DFT results

Within r2SCAN, a sheet of Tl2HfSe3 in P21/m (2 layers) is found to have an effective mass of electrons of 0.52 mₑ.
Pd3PtCu2Al2 in Fmm2, no. 42 was studied in r2SCAN, where its v_t (polycrystal) equals 2.298 km s⁻¹ and its elastic-constant Debye temperature T_D equals 322.6 K.
ordered YCu2Al0.5Ga1.5 in Amm2, no. 38 was studied in PET-OMAD-S (machine-learned potential), where its E_form equals -0.44 eV/atom.
the YPt2Al (11-20) surface in P6_3/mmc, no. 194 (10.8 Å slab) was studied in r2SCAN, where its surface energy per unit area equals 1.57 J m⁻².
Within HISS, Ga_{Al} (site 2 of 2) in La12AgAl3 in P4/mmm, no. 123 (1/6 substitution) is found to have a DOS near E_F (about ±0.4 eV) of 0.976 states/eV per atom.
the Pt2NiZn (100) surface in I4/mmm, no. 139 (9.7 Å slab) was studied in PBEsol, where its surface energy per unit area equals 2.08 J m⁻².
Within r2SCAN, V_{Sn}^× in Sr3PtIn3Sn2 in P31m, no. 157 (27-atom supercell, elemental reference states) (remark: doubtful) is found to have a ΔE_f of 1.07 eV.
In the lab, LiNbO3 (R3c) shows a band gap of 4.0 eV (approximate). Within r²SCAN+D3(BJ), ilmenite lithium metaniobate is found to have a calculated largest gap near E_F of 4.414 eV and a calculated HOMO-LUMO gap of 4.414 eV.
the Ti2Ta2Ru3Cu (11-20) surface in R3m, no. 160 (8.7 Å slab) was studied in PBEsol, where its DOS near E_F (about ±0.2 eV) equals 0.706 states/eV per atom.
the Sr2PtZn (010) surface in P2_1/m, no. 11 (8.8 Å slab) was studied in r²SCAN+SOC, where its vacuum work function equals 2.72 eV.
the TaCrB4 (11-20) surface in P6/mmm, no. 191 (9.2 Å slab) was studied in HSE06, where its calculated E_g equals 0.00 eV.
Within HSE06, Fe4Si7Ge in Imm2 is found to have an E_form of 0.21 eV/atom.
N_{i}^× in Ba3ScHf2O9 in P-3m1, no. 164 (30-atom supercell, elemental reference states) was studied in PBEsol (remark: doubtful: a missing or small moment may come from starting with too little spin, or none), where its ΔE_f equals 1.51 eV.
Within r²SCAN+rVV10, CoAlF6 in R-3 is found to have a magnetic moment per atom of 0.50 μB/atom.
BiSb3O2S4 in Cm was studied in PBEsol (remark: doubtful: the cell and its end members may not have kept one structure), where its energy of mixing ΔE_mix (reference states: Bi2OS2 and Sb2OS2, both in space group Cmc21) equals 4.31 meV per atom.
As measured, MgMoO4 (C2/m) has an optical gap of 4.97 eV (the energy at which the edge's Urbach tails converge, from 100 to 500 K, by optical absorption, on a single crystal). Within HSEsol, Ge_{O} (site 2 of 5) in β-magnesium molybdate in C2/m, no. 12 (1/32 substitution) is found to have a calculated largest gap near E_F of 1.617 eV, a calculated HOMO-LUMO gap of 1.175 eV and a total spin moment per cell of 2 Bohr magnetons.
The (100) surface of GaAl4N5 in I-4 (7.0 Å film) was studied in PBEsol+D3(BJ), where its E_vac − E_VBM equals 5.65 eV.
A neutral Nb vacancy in Nb2Co2GaBi in I-42d (24-atom cell) was studied in r2SCAN (remark: doubtful), where its mean radial displacement of the defect's first coordination shell (positive outward) equals -0.011 angstrom and its maximum atomic displacement in the host lattice equals 0.107 angstrom.
Within r2SCAN, the BaZn2AlSn (100) surface in I4mm, no. 107 (6.9 Å slab) is found to have a DOS near E_F (about ±0.2 eV) of 0.434 states/eV per atom.
Within r2SCAN, V_{C}^× (next to 3 Ta and 3 Ti) in TiTa5Al2C4 in P-3m1, no. 164 (48-atom supercell, elemental reference states) (remark: doubtful) is found to have a ΔE_f of 2.13 eV.
Sc_{In}^× in ScPd2In2 in P-3m1, no. 164 (cell size N_atoms = 30) was studied in LDA, where its DOS near E_F (about ±0.4 eV) equals 0.409 states/eV per atom.
Within HSE06, K2NaInP2 in C2/c is found to have a calculated largest gap near E_F of 1.910 eV and a calculated HOMO-LUMO gap of 1.910 eV.
Sr2IrGa2 in C2/m, no. 12 was studied in LDA, where its DOS near E_F (about ±0.2 eV) equals 0.608 states/eV per atom.
Within BEEF-vdW, B_{Rh}^× (site 3 of 4) in Rh4Cu2B3 in Amm2, no. 38 (cell size N_atoms = 36) is found to have a DOS near E_F (about ±0.4 eV) of 0.324 states/eV per atom.
Within HSE06, Ag_{Ni} (site 2 of 4) in Pd3Ni7 in P-6m2, no. 187 (doped with 14.3% silver) (remark: doubtful: the cell isn't fully relaxed) is found to have a DOS near E_F (about ±0.4 eV) of 0.400 states/eV per atom, a spin polarisation of the electronic states near the Fermi level of -35.51 %, a total spin moment per cell of 6.801 Bohr magnetons and a maximum site-projected spin moment of 1.338 Bohr magnetons.
The (100) surface of Y2Sc2AlN5 in C2/m (4.7 Å film) was studied in r2SCAN (remark: doubtful), where its vacuum work function equals 3.00 eV.
Within PBEsol, stannite Zn2CuGaSe4 in I-42m, no. 121 is found to have an incompressibility of 69 GPa.
Nb_{Ag} in wurtz-stannite Ag2CdSiS4 (1/8 substitution) was studied in r²SCAN+D3(BJ)-ATM, where its total spin moment per cell equals 3.926 Bohr magnetons and its maximum site-projected spin moment equals 1.995 Bohr magnetons.
The (11-20) surface of Ta3AsP2 in P-6m2 (9.9 Å film) was studied in HSE06 (remark: doubtful: it includes the strain energy of another functional's geometry), where its surface energy per unit area equals 2.65 J m⁻².
A freestanding sheet of HBiSe2O6 in Cmc2_1, no. 36 (N = 2 layers) was studied in HSE06+D3(BJ), where its calculated smallest valence-to-conduction band gap at the same k-point equals 4.378 eV.
A freestanding sheet of WVS4 in Cm, no. 8 (N = 2 layers) was studied in r²SCAN+rVV10, where its vacuum work function equals 6.04 eV.
Rh2Ga2Ge in P-3m1, no. 164 was studied in HSE06, where its DOS near E_F (about ±0.4 eV) equals 0.387 states/eV per atom.